DFT results

| Compound | Space group | System | lab value | Method | Cell volume per atom [A^3/atom] |
|---|---|---|---|---|---|
| Zr$_6$CN$_5$ | C2/m | +0.5% (010) biaxial strain | - | PBE | 12.4 |
| W$_2$MoGeSi$_5$ | Cm | +1% (100) biaxial strain | - | r2SCAN | 13.9 |
| RhCo2 | P-3m1 | +1% biaxial strain in the (0001) plane | - | SevenNet-l3i5 (machine-learned potential) | 12.3 |
| LaPbAlNbO$_6$ | F-43m | -1.5% (001) biaxial strain | - | PBE | 12.2 |
| ordered CdTe$_{0.5}$S$_{0.5}$ | P4/mmm | - | - | PBE | 24.8 |
| Ge$_7$Se$_6$Te | C2/m | under an applied pressure of 4.5 GPa | - | PBEsol | 20.7 |
| Co3NiSi8 | Cmmm | +1% biaxial strain in the (001) plane | - | GFN1-xTB (tight binding) | 14.0 |
| ordered Ta$_{0.5}$Nb$_{0.5}$C | P-6 | -2% (10-10) biaxial strain | - | PET-OMAD-S (machine-learned potential) | 11.7 |
| tetragonal InTe | I4/mcm | -2.25% uniaxial strain along [110] | unstrained InTe (Fm-3m): volume 29.22 Å³/atom (diffraction) | PET-OMAD-S (machine-learned potential) | 30.1 |
| ordered CdSe$_{0.5}$Te$_{0.5}$ | R-3m | - | - | BLYP | 28.2 |
| ordered Ta$_{0.5}$Nb$_{0.5}$N | C2 | - | - | PBE | 10.9 |
| MgCd$_2$O$_3$ | Cmc2$_1$ | - | - | PBE | 14.4 |
| ordered GeS$_{1.75}$Se$_{0.25}$ | R3m | - | - | PBE | 20.6 |
| ZrRu$_2$Nb$_2$N$_5$ | Imm2 | - | - | PET-OMat-S (machine-learned potential) | 10.7 |
| Ga4InN5 | R-3m | +1% biaxial strain in the (0001) plane | - | PET-OMat-S (machine-learned potential) | 10.6 |
| CoGe | F-43m | - | - | PET-OMat-S (machine-learned potential) | 18.2 |
| Ti$_8$Al$_2$C$_3$N$_3$ | P-3m1 | - | - | MACE-MPA-0 (machine-learned potential) | 11.7 |
| Cd3Hg3Zn2Se8 | Cmm2 | +0.8% biaxial strain in the (001) plane | - | r2SCAN | 27.5 |
| CsBiRe$_2$O$_8$ | P-3m1 | +3% (0001) biaxial strain | - | r2SCAN | 22.5 |
| YHg | Pm-3m | - | volume 24.96 Å³/atom (diffraction) | WC | 24.8 |
| RbBF$_4$ | Cmcm | - | RbBF4 (Pnma): volume 15.61 Å³/atom (diffraction) | r2SCAN | 18.0 |
| CoPdGe$_2$ | P2$_1$ | -3% (001) biaxial strain | - | PBEsol | 13.8 |
| Rh3Si2 | P-3m1 | +3% biaxial strain in the (10-10) plane | - | PBEsol | 14.3 |
| SnO$_2$ | P3$_2$21 | - | SnO2 (P42/mnm): volume 11.92 Å³/atom (diffraction) | PBEsol | 16.7 |
| CuScSn$_2$O$_6$ | Amm2 | - | - | SevenNet-0 (machine-learned potential) | 13.5 |
| RuNi$_3$Ge$_3$Si | Pm | - | - | PBE | 13.7 |
| La$_2$RuAlO$_6$ | P4/mmm | - | - | PET-OMat-S (machine-learned potential) | 11.8 |
| Bi2Sb2Se3Te3 | R3m | -1% uniaxial strain along [1-100] | - | SevenNet-l3i5+D3(BJ) (machine-learned potential) | 29.6 |
| Cd$_3$Hg$_3$S$_4$Se$_2$ | P3m1 | - | - | PET-OMAD-S (machine-learned potential) | 26.1 |
| YTaN2F2 | P-4m2 | - | - | PBE | 12.5 |
| BaC$_2$ | R-3m | - | - | PBEsol | 18.5 |
| HfNbCN | R3m | - | - | PBE | 11.6 |